Computed values

MACE-MPA-0 (machine-learned potential) run on SrPbMo2O8 (space group #82), +0.8% [001] uniaxial strain finished: mean atomic volume = 15.6 A^3/atom
LDA run on Fe2In (space group #164) finished: net magnetization = 1.45 Bohr magnetons per atom
HSE06 run on trirutile MgBi2O6, under biaxial strain of -1% in the (001) plane finished: onset of the high-absorption region (α ≥ 10/μm) = 3.088 eV, reflectivity R(λ = 589 nm) = 16.97 %, index of refraction at 589 nm = 2.387, imaginary refractive index (589 nm) = 0.166, index of refraction at 193 nm = 1.894, imaginary refractive index (193 nm) = 0.670
PBEsol run on Ta5Mn4Ni (space group #123) finished: lowest zone-center optical phonon frequency (negative if imaginary) = 48.65 cm-1
r²SCAN run on MoReIrGe (space group #216), at the lattice parameters of MoMnIrGe finished: single-crystal elastic constant C44 = 42.47 GPa, VRH Poisson's ratio = 0.466
LDA run on CsRbSn2O3 (space group #166) finished: calculated band gap Eg = 1.08 eV
HISS+SOC run on La4PtSeS2 (space group #74), Imma ordered phase, 46% dissimilar pairs finished: calculated band gap Eg = 0.00 eV
r2SCAN+D3(BJ) run on CH2P4 (space group #1) finished: ΔEf = 0.25 eV atom⁻¹
r2SCAN-L run on Au2Pb5 (space group R-3m), at 1.5 GPa finished: average DOS within approximately ±0.2 eV of the Fermi level = 0.527 states/eV per atom
r²SCAN run on pyrite-type GeN2 (space group Pa-3), -0.5% biaxial strain in the (001) plane finished: hole conductivity effective mass (directional harmonic mean) = 0.527 m_e, ΔE vs. the undeformed cell = 0.986 meV/atom, ⟨σ∥⟩ (tension positive) = -3.247 GPa
MS1 run on Na4MgSi2Se6 (space group #5), uniaxial ε_[100] = -3%, ε⊥ = 0 (remark: doubtful) finished: hole conductivity effective mass (directional harmonic mean) = 1.510 m_e
PBEsol run on ZnIn2GeO6 (space group #146), -0.8% [0001] uniaxial strain finished: ΔE vs. the undeformed cell = 0.531 meV/atom, applied uniaxial stress (σ > 0 for tension) = -1.343 GPa
SevenNet-0 (machine-learned potential) run on V4Ru3Co (space group #123) finished: bulk modulus = 212 GPa
PBEsol run on YCr2Si2 (space group #139), under biaxial strain of -1% in the (001) plane finished: net magnetization = 0.00 Bohr magnetons per atom
HSE06 run on BaLuTe2Br (space group #123) finished: mean atomic volume = 37.0 A^3/atom
optB88-vdW run on PbHg3SSe3 (space group #156), under biaxial strain of -4.5% in the (0001) plane finished: mean atomic volume = 30.1 A^3/atom
rev-vdW-DF2 run on 1T-TiS2 finished: mean atomic volume = 18.7 A^3/atom [experiment: volume = 18.96 Å³/atom (diffraction)]
v2-sregTM run on VNbGe2 (space group P-6m2), at 5 GPa finished: net magnetization = 0.45 Bohr magnetons per atom
r²SCAN run on Fe3GaZn2 (space group P4/mmm) finished: ΔEf = 0.08 eV atom⁻¹
HLE17 run on SbB3N4 (space group #8), at the lattice parameters of AlB3N4 finished: calculated band gap Eg = 0.43 eV
r2SCAN+D3(BJ) run on C32H22Br2O2 (space group #2), at 2 GPa (remark: doubtful) finished: hole conductivity effective mass (directional harmonic mean) = 1.102 m_e
rev-vdW-DF2 run on SnO (space group #31) finished: length of lattice vector a = 3.365 Å, length of lattice vector b = 5.861 Å, lattice parameter c = 3.863 Å, calculated density = 5.872 g cm⁻³, mean NN distance = 2.149 Å [experiment: SnO (P4/nmm): density = 6.45 g/cm³ (given as specific gravity)]
PET-OMat-S+D3(BJ) (machine-learned potential) run on C23H11F5O2S2 (space group #2), at 1.5 GPa (remark: without LO-TO splitting) finished: highest Γ-point phonon frequency = 3233 cm-1
r²SCAN run on GeBi2S2Te2 (space group #25), at 0.5 GPa finished: mean atomic volume = 30.7 A^3/atom